C40 TaSi2 (P6422), (0001) surface, 8.7 Å film by r2SCAN+rVV10 (remark: doubtful: it includes the strain energy of another functional's geometry) -> surface energy 2.74 J/m²
1T-platinum ditelluride, neutral V_{Te}, supercell size: 27 atoms, chemical potential limit: Te-rich by PBE (remark: doubtful: it includes the strain energy of another functional's geometry) -> E_form 1.59 eV
InSc2N3 (Immm) by LDA (remark: doubtful) -> harmonic mean of the directional hole effective masses 0.572 mₑ
Al2In3As4Sb (Cm), (010) surface, slab thickness = 4.3 Å by HSE06+D3(BJ) -> theoretical minimum vertical band gap 2.363 eV
Al2GaIn2P5 (R3m), (11-20) surface, slab thickness = 4.0 Å by r2SCAN0+D4 -> electron affinity 3.07 eV
gamma-copper(I) iodide (F-43m), S_{I}, 1/16 substitution by r2SCAN -> substitution energy E_sub -0.08 eV
In2S3 (indium sulfide) (R-3m) by LDA -> cell volume per atom 21.0 Å3/atom; vs expt.: In2S3 (R-3c): volume 21.83 Å³/atom (diffraction)
GeSi3C3Sn (P3m1) by revPBE -> density of states within about 0.2 eV of the Fermi energy 0.133 states/eV per atom